Simulation summary

We ran MEAM (force field) on PdNi (space group R-3m) (+0.75% biaxial strain in the (0001) plane) and found that its volume is 13.3 A^3/atom.
In experiments on CuAlO2 (R-3m), the volume is 10.04 Å³/atom (diffraction). When copper(I) aluminate (space group P4mm, tetragonal) is calculated with GGA-PBE, the volume is 11.0 A^3/atom.
We ran r2SCAN+D3(BJ) on Mg2CdSn5O8 (space group Pm) (at 2 GPa) and found that its volume is 16.1 A^3/atom.
When NiCuAl (space group P3m1) is calculated with GGA-PBEsol, the volume is 12.0 A^3/atom.
We ran GGA-PBEsol on aluminium monoxycarbide (space group P6̄m2, hexagonal) (at 6 GPa) and found that its volume is 10.2 A^3/atom.
When SnGeSi₂O₈ (space group Amm2, orthorhombic) is calculated with GGA-PBE, the volume is 9.6 A^3/atom.
When scandium manganese tin silicide (ScMn₆Sn₃Si₃) (space group P6̄m2, hexagonal) (+2.4% biaxial strain in the (0001) plane) is calculated with PET-OMat-S (machine-learned potential), the volume is 15.8 A^3/atom.
Experimentally, LaN (Fm-3m) has a volume of 18.62 Å³/atom (diffraction). We ran PET-OMat-S (machine-learned potential) on rock-salt LaN (space group Fm-3m) and found that its volume is 18.7 A^3/atom.
In the lab, AuMnSb (F-43m) shows a volume of 21.58 Å³/atom (diffraction). We ran MACE-MPA-0 (machine-learned potential) on half-Heusler AuMnSb (remark: not the ground state) and found that its volume is 22.5 A^3/atom.
Measurements on Sr2InTaO6 (C2/m) find a volume of 13.61 Å³/atom (diffraction). We ran GGA-PBE on strontium indium tantalum oxide (Sr₂InTaO₆) (space group P4/mmm, tetragonal) and found that its volume is 14.1 A^3/atom.
When gold lead sulfide (Au₂PbS₃) (space group Cc, monoclinic) is calculated with GGA-PBE, the volume is 35.1 A^3/atom.
In experiments on YF3 (Pnma), the volume is 11.95 Å³/atom (diffraction). When yttrium trifluoride (space group Pm3̄m, cubic) (started as Pm-3m) is calculated with RPBE, the volume is 21.4 A^3/atom.
We ran rigid-ion Morse (force field) on magnesium zinc oxide (Mg₄Zn₃O₇) (space group Imm2, orthorhombic) (+1% biaxial strain in the (010) plane) and found that its volume is 9.4 A^3/atom.
When rubidium lead cadmium chloride (Rb₂PbCdCl₆) (space group P4/mmm, tetragonal) (at 1.5 GPa) is calculated with PET-MAD-S 1.6 (machine-learned potential), the volume is 30.8 A^3/atom.
We ran PET-OMat-S (machine-learned potential) on PbCaTi2O6 (space group P4/mmm) (at 1.5 GPa) and found that its volume is 12.0 A^3/atom.
We ran PET-OMAD-S+D3(BJ) (machine-learned potential) on cubic strontium hafnium oxide (space group Pm3̄m, cubic) (at 3 GPa) and found that its volume is 13.3 A^3/atom.
We ran PET-OMat-S (machine-learned potential) on Pt2Al3 (space group P-3m1) (at 4 GPa) and found that its volume is 15.9 A^3/atom.
In the lab, Ta2O5 (Pmmm) shows a volume of 12.73 Å³/atom (diffraction). When tantalum(V) oxide (space group C2/m, monoclinic) is calculated with PBE+U, the volume is 14.1 A^3/atom.
We ran PBEsol+D3(BJ) on Sn2SSe3 (space group P-3m1) (P-3m1 order with 25% unlike pairs) (remark: doubtful: it relaxed to a cell whose proportions differ from the given one's by over 8%) and found that its volume is 23.3 A^3/atom.
We ran PET-OMAD-S (machine-learned potential) on vanadium tantalum niobium nitride (VTa₂NbN₄) (space group P3m1, trigonal) and found that its volume is 12.2 A^3/atom.
We ran SevenNet-l3i5 (machine-learned potential) on indium gallium aluminum nitride (InGa₃Al₂N₆) (space group Pm, monoclinic) and found that its volume is 12.0 A^3/atom.
We ran rSCAN on ZrMnCoAl (space group F-43m) (remark: doubtful) and found that its volume is 15.2 A^3/atom.
As measured, ScRh (Pm-3m) has a volume of 16.45 Å³/atom (diffraction). When B2 ScRh (space group Pm-3m) is calculated with LDA, the volume is 15.7 A^3/atom.
When Fe (Im-3m) is measured, the volume is 11.84 Å³/atom (diffraction). When hcp elemental iron (space group P6₃/mmc, hexagonal) is calculated with GGA-PBEsol, the volume is 10.0 A^3/atom.
When SnCd₂GeO₆ (space group R3, rhombohedral) is calculated with SevenNet-l3i5+D3(BJ) (machine-learned potential), the volume is 11.6 A^3/atom.
When tantalum tin selenide (TaSnSe₄) (space group P3̄m1, trigonal) (-3% biaxial strain in the (0001) plane) is calculated with optB88-vdW, the volume is 24.1 A^3/atom.
Experiment gives LiBr (Fm-3m) a volume of 20.81 Å³/atom (diffraction). We ran PBE+D3(BJ) on B2 lithium bromide and found that its volume is 20.9 A^3/atom.
In the lab, AlSb (F-43m) shows a volume of 28.86 Å³/atom (diffraction). We ran PET-OMat-S+D3(BJ) (machine-learned potential) on wurtzite AlSb (space group P63mc) and found that its volume is 29.2 A^3/atom.
We ran GGA-PBE on CoPtGeSi (space group Pmc2₁, orthorhombic) and found that its volume is 14.3 A^3/atom.
In experiments on unstrained Cs2AgSbCl6 (Fm-3m), the volume is 30.32 Å³/atom (213 K, diffraction). We ran PET-OMAD-S (machine-learned potential) on double perovskite Cs2AgSbCl6 (space group Fm-3m) (-2% uniaxial strain along [001]) and found that its volume is 29.4 A^3/atom.
We ran CHGNet 0.3.0 (machine-learned potential) on MnMgOS (space group Cm, monoclinic) (+3.6% uniaxial strain along [100]) and found that its volume is 14.6 A^3/atom.
We ran GGA-PBE on cadmium mercury phosphide (Cd₃Hg₃P₄) (space group P4̄2m, tetragonal) and found that its volume is 25.2 A^3/atom.